Computed values

TaNb3P4 (P3m1) by TPSS (remark: doubtful) => average DOS within approximately ±0.2 eV of the Fermi level 0.396 states/eV per atom
tetragonal barium zirconium tin oxide (Ba₃Zr₂SnO₉) (P4/mmm), at 3 GPa by LDA => volume 13.9 Å3/atom
rhombohedral KNCO (R3m) by PBEsol (remark: without LO-TO splitting) => top zone-centre optical mode 2232 cm^-1
rhombohedral ordered Mg₀.₅Zn₀.₅TiO₃ (R3), -0.5% biaxial strain in the (0001) plane by WC (remark: doubtful) => conduction-band effective mass 3.23 m_0
orthorhombic GaAl₂PN₄ (Pmm2), on the lattice of GaAl2BN4 by PBE+D3(BJ) => computed VBM–CBM gap 0.00 eV
orthorhombic ordered Zr₀.₅Ti₀.₅Si (Cmmm) by BLYP (remark: doubtful: it relaxed to a cell whose proportions differ from the given one's by over 8%) => average DOS within approximately ±0.2 eV of the Fermi level 0.554 states/eV per atom
rhombohedral ordered Cd₀.₅Hg₀.₅Se (R3m), -3% biaxial strain in the (0001) plane by PBE+D3(BJ) => ΔE vs. the undeformed cell 13.25 meV atom⁻¹, mean in-plane normal stress in the tension-positive convention -2.360 GPa
orthorhombic LuCr₅Al₇ intermetallic (Imm2) by PBE => net magnetic moment μ 0.00 μB/atom
orthorhombic IrCu₂Al₃ intermetallic (Fmm2), at 6 GPa by revPBE => average DOS within approximately ±0.2 eV of the Fermi level 0.330 states/eV per atom
HgGeTe2, sheet, +1.2% biaxial strain in its plane by HSE06 (remark: doubtful) => ionization potential 5.30 eV
cubic cesium yttrium silver chloride (Cs₂YAgCl₆) (Fm3̄m) by HSE06@PBE => computed VBM–CBM gap 5.48 eV
monoclinic ordered SrI₀.₂₅Cl₁.₇₅ (Pm) by vdW-DF-cx (remark: doubtful) => harmonic mean of the directional hole effective masses 1.562 m_0
rhombohedral lithium niobium bismuth oxide (Li₂NbBiO₆) (R3) by mBJ => harmonic mean of the directional hole effective masses 3.050 m_0
CuScPCl (R3m), on the lattice of CuScAsCl by PBE+D3(BJ) => nearest-neighbor distance averaged over all atoms 2.386 angstrom, ⟨dNN⟩ (P site, 4-fold coordination) 2.307 angstrom
zinc-blende SiGe (F-43m) by PBE => volume 21.9 Å3/atom
hexagonal AgAl intermetallic (P6̄m2), +0.8% biaxial strain in the (0001) plane by EAM (force field) (remark: doubtful: it relaxed to a cell whose proportions differ from the given one's by over 8%) => ΔE vs. the undeformed cell 1.327 meV atom⁻¹, mean in-plane normal stress in the tension-positive convention 1.533 GPa
NiAs-type PtPb, +1% biaxial strain in the (10-10) plane by PET-MAD-S 1.6 (machine-learned potential) => ΔE vs. the undeformed cell 1.890 meV atom⁻¹, mean in-plane normal stress in the tension-positive convention 1.342 GPa
orthorhombic SnSi₂CGe₂ (Imm2), +2.4% biaxial strain in the (001) plane by PBEsol => distance from Si to its farthest first-shell neighbor 2.375 angstrom, out-of-plane strain normal to (001) -2.183 %
hexagonal tantalum niobium vanadium nitride (Ta₃Nb₂VN₆) (P6̄) by PBE => average DOS within approximately ±0.4 eV of the Fermi level 0.169 states/eV per atom
monoclinic hafnium titanium vanadium oxide (HfTi₂VO₈) (Pm), +2.4% uniaxial strain along [100] by LDA => maximum local spin moment 0.934 Bohr magnetons
tetragonal strontium titanium niobium oxide (Sr₂TiNbO₆) (P4/mmm) by MS2 => average DOS within approximately ±0.2 eV of the Fermi level 0.201 states/eV per atom
beta-indium(II) selenide by HSE06@PBE => computed VBM–CBM gap 0.99 eV [lab value: band gap 1.34 eV (as the energy of the lowest free exciton, at 17 K, by optical absorption, on a single crystal)]
tetragonal iron nickel nitride (FeNiN) (P4/mmm), +1.5% biaxial strain in the (001) plane, other dimensions held by r2SCAN => average DOS within approximately ±0.2 eV of the Fermi level 0.606 states/eV per atom, Fermi-surface average of vF 3.006 10⁵ m/s, spin polarization ratio near the Fermi energy -16.94 %, maximum local spin moment 2.940 Bohr magnetons
tetragonal lithium indium bromide (LiInBr₂) (P4/mmm) by PET-OMAD-S (machine-learned potential) (remark: without LO-TO splitting) => top zone-centre optical mode 307 cm^-1